Computed values

Task: estimate the MACE-MPA-0 (machine-learned potential) result for Nb2ZnAl3 [R-3m].
Answer: Voigt–Reuss–Hill shear modulus 85.82 GPa, modulus of elasticity (Hill average) 217.7 GPa, elastic modulus C11 277.4 GPa, elastic modulus C12 90.47 GPa, elastic modulus C13 101.2 GPa and elastic modulus C33 267.6 GPa

Task: estimate the HISS result for Pt2PdMg4 [No. 166].
Answer: computed bandgap energy 0.00 eV

Task: estimate the r²SCAN result for Na2MgZrSeS3 [P1].
Answer: volume 20.8 Å³/atom

Q: What does HSE06 give for Mo4Ta3 [No. 139]?
A: The computed bandgap energy is 0.00 eV.

Q: What does mBEEF give for YF3 [P63/mmc]?
A: The computed min. direct gap is 8.508 eV.

Task: estimate the PBEsol result for AlIn2Sb3 [No. 63].
Answer: optical reflectance for 589 nm light 74.78 %, index of refraction at 589 nm 2.916, 589 nm extinction coefficient 5.559, index of refraction at 193 nm 0.436 and 193 nm extinction coefficient 2.276

Task: estimate the LAK result for Mg2Sc2Co [I4/mmm] (at 4 GPa).
Answer: magnetization M 0.21 Bohr magnetons per atom

Task: estimate the PBEsol+DMFT result for Mg2CoZn3 [R-3m].
Answer: maximum PM-phase persistent d-shell moment 0.227 μ_B, max. d-shell μ_inst 1.333 μ_B and quasiparticle mass enhancement 1.360

Q: What does r²SCAN give for SnCd4Se5 [No. 166]?
A: The formation enthalpy is -0.60 eV atom⁻¹.

Task: estimate the WC result for CMn2 [No. 12] (up-down-up-down spin configuration).
Answer: computed bandgap energy 0.00 eV

Task: estimate the HSE06 result for Pd5NiSi3 [No. 119] (under uniaxial strain of -0.5% in the [100] direction).
Answer: volume 14.7 Å³/atom

Q: What does MACE-MPA-0 (machine-learned potential) give for Pb4SrO5 [No. 12]?
A: The volume is 19.9 Å³/atom.

Q: What does PBEsol give for NiCu2Ag3Sb2 [No. 160]?
A: The electronic density of states near the Fermi level (within about 0.2 eV) is 0.240 states/eV per atom.

Task: estimate the r²SCAN result for Sr3V2O8 [R-3m] (+1.5% biaxial strain in the (0001) plane) (remark: doubtful).
Answer: reciprocal of the direction-averaged inverse hole effective mass 2.221 m₀

Task: estimate the r²SCAN result for Co8RhPt [No. 83] ((001) plane strained biaxially by +1%).
Answer: volume 11.9 Å³/atom

Task: estimate the r²SCAN result for Cu3FeC6N6 [No. 162] ((11-20) plane strained biaxially by -1.5%) (remark: doubtful: the cells may be in different spin or electronic states, so their differences needn't come from the stated change).
Answer: electronic density of states near the Fermi level (within about 0.4 eV) 0.334 states/eV per atom, spin polarization near the Fermi level -60.47 %, maximum local spin moment 0.637 μ_B and E(ε) − E(0) -1.324 meV per atom

Q: What does HSE06 give for InGa3Al2As2Sb4 [P1] (+1% uniaxial strain along [010])?
A: The longest Ga bond length in the first coordination shell is 2.694 angstrom and the average Poisson strain is -0.231 %.

Q: What does TASK give for NbLu2KO6 [No. 14]?
A: The computed min. direct gap is 4.401 eV.

Q: What does HSE06 give for ZnPt4Mn [No. 123] (remark: not the ground state)?
A: The bulk modulus B_0 is 205 GPa.

Task: estimate the LDA result for La2CuAu3Sb4 [P-4m2] (remark: doubtful: it includes the strain energy of another functional's geometry).
Answer: formation enthalpy -0.50 eV atom⁻¹

Task: estimate the GW (G₀W₀@HSE06) result for BiPbRb [No. 186] (+3% equibiaxial strain in (11-20), other strain components zero).
Answer: computed bandgap energy 0.39 eV

Q: What does HSE06 give for K2BaSnI6 [R3] (remark: doubtful)?
A: The reciprocal of the direction-averaged inverse hole effective mass is 1.450 m₀.

Q: What does r²SCAN give for Al2Ru [No. 225] (cell parameters taken from PtAl2)?
A: The elastic modulus C44 is 43.21 GPa, the VRH Poisson's ratio is 0.334, the longitudinal sound speed in the polycrystalline material is 5.855 km s⁻¹, the isotropic aggregate V_S is 2.924 km s⁻¹ and the elastic Debye temperature θ_D is 378.9 K.
In the lab, unstrained Al2Ru (orthorhombic TiSi2 type, Fddd) shows a Debye temperature of 520 K (ceramic, from elastic constants, ultrasonic pulse echo).

Q: What does HSE06 give for Rb3VTe4 [I-43m]?
A: The formation enthalpy is -0.83 eV atom⁻¹.

Q: What does PBEsol give for Fe5Si7 [I4mm] (-1% biaxial strain in the (001) plane)?
A: The magnetization M is 0.16 Bohr magnetons per atom.

Task: estimate the r2SCAN+D3(BJ) result for Hf2SnSSe5 [P3m1].
Answer: reciprocal of the direction-averaged inverse hole effective mass 0.307 m₀

Q: What does rVV10 give for C6H8N2O2Te [No. 14] (remark: without LO-TO splitting)?
A: The ω_max(Γ) is 3452 1/cm.

Task: estimate the LDA result for CO2 (carbon dioxide) [No. 167] (at 2 gigapascals).
Answer: computed min. direct gap 6.779 eV

Q: What does PET-MAD-S 1.6 (machine-learned potential) give for Cu3ZrS4 [No. 215] ((001) plane strained biaxially by -0.5%)?
A: The volume is 21.1 Å³/atom.

Q: What does SCAN give for HfPd4Al3 [R-3m]?
A: The electronic density of states near the Fermi level (within about 0.2 eV) is 0.440 states/eV per atom.

Q: What does r2SCAN+rVV10 give for AgGaS2 (silver gallium sulfide) [No. 166] (applied [11-20]–[1-100] shear of +0.75%)?
A: The E(ε) − E(0) is 0.129 meV per atom and the shear stress τ is 0.274 GPa.

Q: What does SevenNet-0 (machine-learned potential) give for MnPd6In [P4/mmm] (remark: without LO-TO splitting)?
A: The ω_max(Γ) is 176 1/cm.